Calculated properties

GGA-PBEsol gives chalcopyrite CuInS2 (space group I-42d) (+1.5% uniaxial strain along [110]) a cell volume per atom of 20.9 Å³/atom. Experimentally, unstrained CuInS2 (I-42d) has a volume of 21.04 Å³/atom (diffraction). GGA-PBEsol predicts that Au1 Mg1 Na4 (space group I422, No. 97) has a cell volume per atom of 27.6 Å³/atom. SevenNet-0 (machine-learned potential) gives ordered InAg2Cl2.5Br0.5 (space group P3m1, No. 156) ((10-10) plane strained biaxially by +2%) a cell volume per atom of 32.5 Å³/atom. GGA-PBEsol gives Ba1 Hf1 O6 Sn1 Sr1 (space group F-43m, No. 216) (uniaxial [110] strain of +1.5%) a cell volume per atom of 13.9 Å³/atom. GGA-PBEsol predicts that Na2TaNbO6 (space group Pm) has a cell volume per atom of 12.3 Å³/atom. PBEsol+D3(BJ) predicts that As2 B1 In1 (space group P-4m2, No. 115) ((001) plane strained biaxially by +3%) has a cell volume per atom of 20.2 Å³/atom. LDA predicts that B1 ZrN has a cell volume per atom of 11.6 Å³/atom. Experiment gives it a volume of 11.99 Å³/atom (diffraction). CHGNet 0.3.0 (machine-learned potential) gives Al7 N8 Y1 (space group P3m1, No. 156) a cell volume per atom of 11.5 Å³/atom. PET-OMAD-S+D3(BJ) (machine-learned potential) predicts that double perovskite Ba2YTaO6 (space group Fm-3m, No. 225) has a cell volume per atom of 14.6 Å³/atom. GGA-PBE predicts that Cr1 O4 Ta1 (space group Cmmm, No. 65) has a cell volume per atom of 11.1 Å³/atom. PET-MAD-S 1.6 (machine-learned potential) predicts that Sc4 Se1 Te2 (space group R-3m, No. 166) has a cell volume per atom of 24.5 Å³/atom. rev-vdW-DF2 gives Al1 Ge2 Sb1 Te5 (space group P3m1, No. 156) a cell volume per atom of 28.5 Å³/atom. GGA-PBE predicts that L12 Fe3Pt (space group Pm-3m) has a cell volume per atom of 13.0 Å³/atom. In the lab, Fe3Pt (Pm-3m) shows a volume of 12.97 Å³/atom (diffraction). PET-OMAD-S (machine-learned potential) gives rock-salt PbSe a cell volume per atom of 28.4 Å³/atom. When it is measured, the volume is 28.71 Å³/atom (diffraction). PET-OMat-S (machine-learned potential) gives Co2 Fe1 Ni1 (space group C2/m, No. 12) (uniaxial [010] strain of +1.5%) a cell volume per atom of 11.1 Å³/atom. GGA-PBEsol predicts that gamma-Zn3P2O8 (space group P21/c, No. 14) has a cell volume per atom of 12.3 Å³/atom. When Zn3P2O8 (C2/c) is measured, the volume is 12.80 Å³/atom (diffraction). rev-vdW-DF2 predicts that GeZnSSe (space group P-6m2) has a cell volume per atom of 26.6 Å³/atom. MACE-MPA-0 (machine-learned potential) predicts that SnSi4Ge5 (space group R3m) (+1% biaxial strain in the (0001) plane) has a cell volume per atom of 23.4 Å³/atom. MACE-MPA-0 (machine-learned potential) gives Fe1 Mn1 O6 Sr2 (space group P4/mmm, No. 123) ((100) plane strained biaxially by +0.8%) a cell volume per atom of 12.1 Å³/atom. PET-OMat-S (machine-learned potential) gives ordered TiTa0.5Nb0.5B4 (space group Pmmm, No. 47) ((100) plane strained biaxially by +1.5%) a cell volume per atom of 9.1 Å³/atom. GGA-PBEsol gives Al1 Si2 Y2 (space group Immm, No. 71) (uniaxial [010] strain of +3%) a cell volume per atom of 20.1 Å³/atom. In experiments on unstrained Al1 Si2 Y2 (Immm), the volume is 20.17 Å³/atom (diffraction). PBEsol+D3(BJ) gives CuAu-ordered GaAlAs2 (space group P-4m2) a cell volume per atom of 22.2 Å³/atom. GGA-PBEsol gives ordered Mg0.5Zn0.5O (space group P3m1, No. 156) a cell volume per atom of 11.9 Å³/atom. GGA-PBEsol predicts that K3 S4 Sb1 (space group I-43m, No. 217) has a cell volume per atom of 28.2 Å³/atom. Experiment gives K3 S4 Sb1 (Cmc21) a volume of 29.12 Å³/atom (diffraction).